DFT results

NiPd3Ag [C2/c]
functional: PBEsol
remark: doubtful: it relaxed to a cell whose proportions differ from the given one's by over 8%
net magnetic moment: 0.30 μB/atom

Cd2MnI2Cl4 [C2/m]
functional: optB86b-vdW
net magnetic moment: 0.56 μB/atom

Ti4Co3Cu [Pmmm]
functional: r2SCAN+rVV10
remark: doubtful
net magnetic moment: 0.22 μB/atom

MnNi5 [Cmmm]
functional: AM05
net magnetic moment: 1.03 μB/atom

MnCo2Sn [Fm-3m]
functional: LDA
net magnetic moment: 1.25 μB/atom
measured: saturation moment per atom 1.27 μB (saturation magnetisation)

MnTlSn [I4mm]
functional: WC
net magnetic moment: 1.19 μB/atom

LaMnFeSn2 [I-4m2]
functional: MS1
remark: not the ground state
net magnetic moment: 1.27 μB/atom

CoCu2 [P-62m], on the lattice of CoAl2
functional: PBEsol
net magnetic moment: 0.55 μB/atom

MoCo [P4/mmm], on the lattice of MoIr
functional: r2SCAN+rVV10
net magnetic moment: 0.83 μB/atom

ZrIrCoAl [F-43m]
functional: LDA
net magnetic moment: 0.20 μB/atom

Ni5Pb [R32]
functional: LDA (VWN)
net magnetic moment: 0.00 μB/atom

VSnS2Te2 [P3m1]
functional: r2SCAN+D3(BJ)
net magnetic moment: 0.22 μB/atom

L12 Ni3Fe [Pm-3m], -2% uniaxial strain along [110]
functional: PBEsol
net magnetic moment: 1.17 μB/atom
measured: unstrained Ni3Fe (Pm-3m): saturation moment per atom 1.183 μB (magnetic induction)

RuNO2F6 [Cmmm], at 4.5 GPa
functional: r2SCAN+rVV10
net magnetic moment: 0.30 μB/atom

Mn5Al [P4/mmm]
functional: LAK
remark: doubtful: the run may have ended in a false, metastable or unconverged electronic or spin state
net magnetic moment: 2.89 μB/atom

TaCo2Ga [Fm-3m]
functional: LDA
net magnetic moment: 0.38 μB/atom

BaCo2Sn2 [I4/mmm], on the lattice of BaIr2Sn2
functional: HSE06
remark: doubtful: the run may have ended in a false, metastable or unconverged electronic or spin state
net magnetic moment: 0.92 μB/atom

MgCu2VTe4 [I-42m]
functional: PBEsol+SOC
net magnetic moment: 0.13 μB/atom

Heusler HfCo2Ga
functional: TPSS
net magnetic moment: 0.25 μB/atom
measured: saturation moment per atom 0.15 μB

NiAu [P4/nmm], at 8 GPa
functional: PBEsol
net magnetic moment: 0.22 μB/atom

Ti3Cu2Zn [P4/mmm], on the lattice of Sc3Cu2Zn
functional: LDA
net magnetic moment: 0.26 μB/atom

manganese(II) oxide [Cmc21], -2% biaxial strain in the (001) plane
functional: r²SCAN
net magnetic moment: 0.00 μB/atom

YCrF6 [Fm-3m]
functional: PBEsol
net magnetic moment: 0.38 μB/atom

Fe6Pt4NiPd [I4/mmm]
functional: LDA
net magnetic moment: 1.59 μB/atom